1. Y2InAl2 in #127: r²SCAN+rVV10 mean surface energy of the equilibrium shape 1.34 J/m², share of the equilibrium shape on its main form of face 43 %, flatness of the equilibrium shape 1, elongation of the equilibrium shape 1.15, sphericity of the equilibrium shape 0.95, formation energy of a 5 nm particle -0.315 eV per atom
2. Sc4O4S3 in #38: G0W0 from r²SCAN computed band gap by G0W0 2.95 eV
3. Lu2ZrO5 in #63, Br_{i} center: r2SCAN binding energy of one added Br atom -2.04 eV, volume that one added Br atom takes up 4.7 Å³, change of the cell's net moment with one Br atom added 1 μB
4. ZrIrZn in #63: r2SCAN volume 17.0 Å³/atom
5. ordered Mg0.25Zn0.75Se in #121, neutral V_{Zn} center, under zinc-rich conditions: r2SCAN defect formation energy 4.02 eV
6. Pd3Pb2As(310) slab in #36: r2SCAN surface energy 0.76 J/m2
7. BiScO3 in C2/c, interstitial Ni: r²SCAN, against HSE06's band edges defect's donor level, below the conduction-band bottom 0.78 eV, defect's acceptor level, above the valence-band top 3.40 eV, defect's deepest level, from the nearer band edge 1.84 eV
8. YCuIn2 in I4/mmm: r²SCAN+rVV10 shear modulus 46 GPa, Young's modulus 115 GPa
9. Ba24Hf5ReO36 in #147: r2SCAN (remark: the magnetic order is undecided) net moment 0.05 μB/atom
10. Cd2Sn2As3P(001) slab in #5: r2SCAN surface energy 0.61 J/m2
11. BaAg2F4 in #88: r2SCAN density 5.79 g/cm³, energy above competing phases 46 meV/atom, cohesive energy 4.02 eV/atom
12. CaCd2Sb2 in #164: HSE06 volume 29.0 Å³/atom; vs experiment: volume = 28.44 Å³/atom (diffraction)
13. Zr39C26H in #146, without spin polarization: r2SCAN volume 15.5 Å³/atom
14. Pb7CrSn8Te16 in #1: HSEsol energy of formation -0.34 eV/atom
15. ZnIn2SnO6 in #146: r2SCAN density-of-states mass of the electrons 0.21 mₑ, density-of-states mass of the holes 7.78 mₑ, electrons' least distance to the next band, among the states near their edge 4.14 eV, electron mass in the lightest direction 0.21 mₑ, electron mass in the heaviest direction 0.21 mₑ, distance from the electrons' edge to the other spin's 0.00 eV
16. Gd3Ni2Ga9 in Immm, (001) surface: r2SCAN work function 3.53 eV
17. Mg4NiCu in #180: r2SCAN computed band gap 0.00 eV
18. 2H-MoSe2(0001) slab in #194: r²SCAN+rVV10 ionization energy 5.36 eV
19. PtAu3Ga2 in Cmc21: r2SCAN volume 16.9 Å³/atom
20. Zr2CuGe2(001) slab in #12: r2SCAN surface energy 1.55 J/m2
21. scheelite-type SrMoO4: HSE06 volume 14.8 Å³/atom; vs experiment: volume = 14.59 Å³/atom (diffraction)
22. Y4Rh9Si5 in #166: r2SCAN bulk modulus 176 GPa
23. SmZnGe in #194: r2SCAN shear modulus 60 GPa, Young's modulus 146 GPa
24. Cu2Al2Te3Se in C2, face: (1 1 0): a search for surface states (r²SCAN+rVV10) (remark: may differ on a face or cut of like energy) computed part of the gap that surface states fill 0.00 eV, computed reach of filled surface states into the gap 0.00 eV, computed reach of empty surface states into the gap 0.00 eV